Calculated properties

We ran PBEsol on Cu on the Sn site in rhombohedral ordered SnS0.5Te0.5 in R-3m (1 in 14) and found that its lattice constant a is 4.233 Å, its lattice constant c is 20.48 Å, its mean distance from the doped site to its 6 nearest neighbours is 2.736 Å and its change in volume per atom is -1.843 %.
When orthorhombic Ca3Al2Ge2 in Immm is calculated with PBE, the lattice constant a is 4.125 Å, the lattice constant b is 4.566 Å and the lattice constant c is 18.64 Å.
When Bi on the Sn site (site 2 of 2) in orthorhombic Ag3Zn3Sn2 in Pmm2 (1 in 8) is calculated with r2SCAN, the lattice constant a is 4.423 Å, the lattice constant b is 5.832 Å, the lattice constant c is 5.893 Å, the mean distance from the doped site to its 12 nearest neighbours is 3.156 Å and the change in volume per atom is 1.829 %.
When rock-salt YN in Fm-3m is calculated with PBE, the lattice constant a is 4.905 Å, the density is 5.793 g/cm³, the mean distance to the nearest neighbour is 2.452 Å and the shortest distance between two atoms is 2.452 Å. Experiment gives it a = 4.894 Å (powder) and a density of 5.89 g/cm³ (X-ray density).
When Ge on the Al site (site 7 of 7) in monoclinic ordered In0.25Al1.75NP in Cm (7.14% Ge) is calculated with r2SCAN, the lattice constant a is 23.27 Å, the lattice constant b is 3.550 Å, the lattice constant c is 6.136 Å, the mean distance from the doped site to its 2 nearest neighbours is 1.978 Å and the change in volume per atom is 0.697 %.
We ran PBEsol on trigonal ordered Sc0.5In0.5N in P3m1 and found that its lattice constant a is 3.533 Å, its lattice constant c is 5.459 Å, its density is 5.283 g/cm³, its mean distance to the nearest neighbour is 2.108 Å and its shortest distance between two atoms is 2.090 Å.
When O substituting for N (site 2 of 3) in TaNb3PN3 in Pm (1 in 12) is calculated with r2SCAN, the lattice constant a is 5.306 Å, the lattice constant b is 3.045 Å, the lattice constant c is 6.008 Å, the mean distance from the doped site to its 6 nearest neighbours is 2.357 Å and the change in volume per atom is 0.192 %.
We ran LDA on trigonal ordered Mg0.5Zn0.5O in P3m1 (under +1.5% of biaxial strain in the (0001) plane) and found that its lattice constant a is 3.280 Å and its lattice constant c is 4.966 Å.
We ran PBEsol on HfSiO4 in Cmmm and found that its lattice constant a is 6.330 Å, its lattice constant b is 6.501 Å and its lattice constant c is 2.945 Å.
When monoclinic HfTi2NbN4 in C2/m is calculated with r2SCAN, the lattice constant a is 10.20 Å, the lattice constant b is 3.067 Å, the lattice constant c is 5.392 Å and the β of the conventional cell is 100.3 °.
When Sn on the Sb site (site 2 of 2) in a sheet of GeSb2SeTe3 (under +1% of biaxial strain in its plane, 1 in 8) is calculated with PBEsol, the lattice constant a is 4.167 Å, the height between the outermost atoms is 10.78 Å, the mean distance from the doped site to its 6 nearest neighbours is 3.061 Å and the change in area per atom is 0.000 %.
We ran PBE on In2GaAl2Sb5 in Imm2 and found that its lattice constant a is 4.525 Å, its lattice constant b is 22.61 Å, its lattice constant c is 6.360 Å, its density is 4.911 g/cm³, its mean distance to the nearest neighbour is 2.724 Å and its shortest distance between two atoms is 2.691 Å.
We ran r2SCAN on vacancy-ordered double perovskite potassium hexachlorotitanate(IV) and found that its lattice constant a is 9.793 Å, its density is 2.396 g/cm³, its mean distance to the nearest neighbour is 2.594 Å and its mean distance from K to its 12 nearest neighbours is 3.464 Å. As measured, it has a = 9.78 Å (cubic) and a density of 2.4 g/cm³ (298 K).
When Ba on the La site in rhombohedral LaAgO2 in R-3m (1 in 7) is calculated with PBE, the lattice constant a is 3.874 Å, the lattice constant c is 18.59 Å, the mean distance from the doped site to its 6 nearest neighbours is 2.669 Å and the change in volume per atom is 2.201 %.
When Bi on the Si site in hexagonal ordered Sn1.5Si1.5N4 in P-6 (1 in 6) is calculated with r2SCAN, the lattice constant a is 8.385 Å, the lattice constant c is 3.233 Å, the mean distance from the doped site to its 4 nearest neighbours is 2.158 Å and the change in volume per atom is 6.129 %.
When C on the N site in hexagonal ordered Hf0.5Zr0.5N in P-6m2 (12.5% C) is calculated with PBE, the lattice constant a is 3.184 Å, the lattice constant c is 5.479 Å, the mean distance from the doped site to its 6 nearest neighbours is 2.283 Å and the change in volume per atom is 0.950 %.